Calculated properties

We ran r²SCAN on the (0001) surface of La3Co3Sb in P63/m (8.5 Å film) (remark: doubtful) and found that its work function is 2.66 eV.
We ran GGA-PBEsol on the P$_\text{S}$ defect (site 2 of 5) in a sheet of Sn$_{4}$ZrS$_{10}$ (site fraction 1/20) (remark: doubtful) and found that its work function is 6.45 eV.
When the (100) surface of NiLaSiN in P4/nmm (3.8 Å thick film) is calculated with BEEF-vdW, the work function is 3.26 eV.
When the (10$\bar{1}$0) surface of Zr$_{6}$CN$_{2}$ in P$\bar{3}$1m (19.6 Å thick film) is calculated with GGA-PBEsol, the work function is 3.10 eV.
We ran GGA-PBEsol on the In$_\text{W}$ defect in a sheet of tungsten diselenide (site fraction 1/12) (remark: doubtful) and found that its work function is 4.85 eV.
We ran r²SCAN-L on the (110) surface of Sc2RuCo in P4/mmm (11.1 Å film) and found that its work function is 3.93 eV.
We ran r²SCAN on a sheet of NbTe2 in P63/mmc (1 layer) and found that its work function is 4.71 eV.
When the (110) surface of orthorhombic iridium monosilicide (9.8 Å thick film) is calculated with HSE, the work function is 4.88 eV. In experiments on IrSi (Pnma), the work function is 5.08 eV (photoemission in UHV).
When the (110) surface of fluorite-type Sn$_{2}$Pt (9.1 Å thick film) is calculated with GGA-PBEsol (remark: doubtful), the work function is 4.47 eV.
We ran rev-vdW-DF2 on a (001) surface slab of InPt$_{3}$Rh (~8 Å slab cut parallel to the {110} planes of the tetragonal parent structure) and found that its work function is 5.31 eV.
We ran GGA-PBEsol on the (101) surface of Ba2CaCu2ZnO6 in P4/mmm (11.0 Å film) (remark: doubtful) and found that its work function is 3.47 eV.
When a (100) surface slab of Pt$_{8}$Ti (≈8 Å thick, Pt → Ni substitution at the outermost Pt sites) is calculated with GGA-PBEsol, the work function is 4.66 eV.
When the (100) surface of Al$_{3}$Pt in Pnma (10.2 Å thick film) is calculated with HSE12s, the work function is 4.24 eV.
We ran GGA-PBEsol on the (100) surface of Ga$_{2}$Nb$_{2}$Hf in P4/mbm (14.0 Å thick film) and found that its work function is 4.03 eV.
We ran GGA-PBEsol on the (001) surface of bismuth manganite in Pnma (8.1 Å thick film) and found that its work function is 4.13 eV.
We ran HSE on the (100) surface of ThAsS in P4/nmm (4.0 Å thick film) and found that its work function is 4.82 eV.